DFT (PBEsol) run on beta-V2Zn2O7(110) surface (C2/m, #12), 15.1 Å film finished: theoretical electronic band gap = 2.16 eV
DFT (PBEsol) run on ZnHgSeTe(11-20) surface (P3m1, #156), 8.6 Å film finished: theoretical electronic band gap = 1.15 eV
DFT (PBE) run on CoNiAl2 (I4/mmm), (100) surface, 8.1 Å film finished: theoretical electronic band gap = 0.00 eV
HSE06@PBE run on PbGeCl6 (P312, #149) finished: theoretical electronic band gap = 3.03 eV
r2SCAN meta-GGA run on InAlGa3AsSb4 (Cm, #8) finished: theoretical electronic band gap = 0.53 eV
HSE03 run on AlInP2, (11-20)-oriented film, about 8 Å thick ({110} on the underlying cubic axes), with N for the outermost P finished: theoretical electronic band gap = 1.38 eV
DFT (PBEsol) run on SiGe (R-3m, #166) finished: theoretical electronic band gap = 0.29 eV [observed: Si0.5Ge0.5 (alloy, amorphous): optical gap = 1.43 eV (film, hydrogenated a-Si,Ge:H, about 50 at.% Ge, magnetron sputtered, Tauc plot)]
HSE06@PBE run on orthorhombic GeSe, two-dimensional structure, 2 layers finished: theoretical electronic band gap = 1.50 eV [observed: GeSe (Pnma): band gap = 1.26 eV (nanostructure, 4 layers, diffuse reflectance)]
HSE06 hybrid DFT run on SnSi2 (Cm, #8) finished: theoretical electronic band gap = 0.74 eV
HSE06@PBE run on TaAlO4(100) surface (C2/m, #12), 17.4 Å film finished: theoretical electronic band gap = 5.71 eV
r2SCAN+rVV10 run on HfSnS2Se2 (Pm), sheet, 2 layers finished: theoretical electronic band gap = 0.00 eV
r2SCAN meta-GGA run on TaLiO3 (P4mm, #99) finished: theoretical electronic band gap = 2.67 eV [observed: TaLiO3 (R3c): band gap = 4.8 eV]
HSE06 hybrid DFT run on TaVO5 (P21/m) finished: theoretical electronic band gap = 3.26 eV
HSE06@PBE run on SrBaF4(11-20) surface (R-3m, #166), 4.3 Å film finished: theoretical electronic band gap = 7.72 eV
HSE06+D3(BJ)-ATM run on chalcopyrite NaPN2 finished: theoretical electronic band gap = 6.15 eV
r2SCAN meta-GGA run on HfO2 (P42/nmc) finished: theoretical electronic band gap = 5.27 eV [observed: HfO2 (phase not stated): band gap = 6.0 eV (gate dielectric)]